1. SrVO₃ (I4/mcm, tetragonal): r²SCAN+U bulk modulus 176 GPa
2. KTaS₄ (C2/c, monoclinic): r²SCAN+rVV10 cohesive energy with spin-orbit coupling 4.56 eV/atom
3. Hf2Ti4C3S3 (C2/c): r2SCAN resistivity times mean free path along worst axis 56.7 ×10⁻¹⁶ Ω m²
4. PuOs₃B₂ (P6/mmm, hexagonal): r2SCAN states at the Fermi level per eV per atom of its element (Pu 6d) 0.27, states at the Fermi level per eV per atom of its element (Pu 5f) 1.23, states at the Fermi level per eV per atom of its element (Os 5d) 0.64, states at the Fermi level per eV per atom of its element (B 2p) 0.087
5. Y₂Rh₃Ir (R3̄m, rhombohedral): r2SCAN reflectance (450 nm) 63 %, reflectance (550 nm) 64 %, reflectance (633 nm) 68 %, reflectance (650 nm) 69 %
6. TlV(SO₄)₂ (R3̄, rhombohedral): r²SCAN+U mean field temperature 4.2 K, Curie Weiss temperature 4.2 K
7. Na₂Ba₃(CN₂)₄ (P2₁/c, monoclinic): r²SCAN + SOC valence spin splitting 0.00 meV, valence spin splitting coefficient α 0.00 eV Å, conduction spin splitting 0.00 meV, conduction spin splitting coefficient α 0.00 eV Å
8. cubic Laves phase LuAl2 (Fd-3m): r2SCAN volume 19.0 Å³/atom
9. Ca₂Ir₃Ga (R3̄m, rhombohedral): r2SCAN reflectance (450 nm) 62 %, reflectance (550 nm) 66 %, reflectance (633 nm) 63 %, reflectance (650 nm) 62 %
10. In₅Se (C2/m, monoclinic): r2SCAN electrons per atom (filled shells, In 5s) 1.3, band centre from the Fermi level (filled shells, In 5s) -4.93 eV, electrons per atom (filled shells, In 5p) 1.7, band centre from the Fermi level (filled shells, In 5p) -3.45 eV, electrons per atom (filled shells, Se 4p) 4.4, band centre from the Fermi level (filled shells, Se 4p) -3.68 eV
11. La3Co2Zn3 (Cmcm): r2SCAN calculated band gap 0.00 eV
12. MgNiCo₅O₁₂ (P1, triclinic): r²SCAN+U+rVV10 bulk modulus 100 GPa
13. β-tellurium dioxide (Pbca, orthorhombic): r²SCAN+rVV10 bulk over shear modulus 1.98, longitudinal sound speed 3.33 km/s, transverse sound speed 1.83 km/s, mean sound speed 2.04 km/s, Debye temperature 245 K, minimum lattice thermal conductivity 0.63 W/(m K); vs experimental value: TeO2 (P41212): transverse speed of sound 0.62 km/s (slow shear wave); TeO2 (P43212): mean speed of sound 1.907 km/s (single crystal, 303 K); TeO2 (tetragonal, P41212): longitudinal speed of sound 3.472 km/s (293 K, Hill average from single-crystal constants, ultrasonic pulse), Debye temperature 232 K (single crystal, from elastic constants extrapolated to 0 K, ultrasonic elastic constants)
14. LaRhCuSi2 (I-4m2): r2SCAN colour CIELAB (L*) 70, colour CIELAB (a*) 1, colour CIELAB (b*) 4, colour CIELAB (C*) 4
15. LaAu₂InSn (P4/nmm, tetragonal): r2SCAN electrons per atom (filled shells, In 5s) 1.2, band centre from the Fermi level (filled shells, In 5s) -5.79 eV, electrons per atom (filled shells, In 5p) 2.3, band centre from the Fermi level (filled shells, In 5p) -3.03 eV, electrons per atom (filled shells, Sn 5s) 1.5, band centre from the Fermi level (filled shells, Sn 5s) -7.82 eV
16. C₉H₁₂N₂O₃S (P1̄, triclinic): HSE06 calculated band gap 3.81 eV
17. La₈Ag₂In (C2/m, monoclinic): r2SCAN electrons per atom (filled shells, La 5d) 2.3, band centre from the Fermi level (filled shells, La 5d) -1.05 eV, electrons per atom (filled shells, La 4f) 0.1, band centre from the Fermi level (filled shells, La 4f) -0.75 eV, electrons per atom (filled shells, Ag 4d) 9.7, band centre from the Fermi level (filled shells, Ag 4d) -4.99 eV
18. NaGaP (C2/m, monoclinic): HSE06 calculated least direct gap 1.39 eV, calculated band gap with spin-orbit coupling 1.05 eV
19. C₂₀H₁₂ClO₂PS (P1̄, triclinic): HSE06 calculated least direct gap 3.45 eV, calculated band gap with spin-orbit coupling 3.45 eV
20. Ni2ZnGa4 (R-3m): r2SCAN calculated band gap 0.00 eV
21. CrRh₂Ir (P4/mmm, tetragonal): r2SCAN log moment slope with log volume 1.53, hydrostatic bulk modulus 259 GPa
22. Mn₅Al₂SiB₂ (P4/mbm, tetragonal): r2SCAN mean Bader charge (Mn) -0.12 e, mean Bader charge (Al) 1.69 e, mean Bader charge (Si) -0.32 e, mean Bader charge (B) -1.24 e
23. Li₂CrO₄·2H₂O (P2₁2₁2₁, orthorhombic): r2SCAN electron density of states mass 16 m_e, effective density of conduction states at 300 K 1.6e+21 per cm³, distance to the next conduction band 0.00 eV, hole mass 34 m_e, hole density of states mass 22 m_e, effective density of valence states at 300 K 2.6e+21 per cm³
24. Ca₂Pd₃Ge₂ (C2/m, monoclinic): r2SCAN electrons per atom (filled shells, Pd 4d) 9.4, band centre from the Fermi level (filled shells, Pd 4d) -3.23 eV, electrons per atom (filled shells, Ge 4s) 1.6, band centre from the Fermi level (filled shells, Ge 4s) -8.77 eV, electrons per atom (filled shells, Ge 4p) 3.3, band centre from the Fermi level (filled shells, Ge 4p) -2.98 eV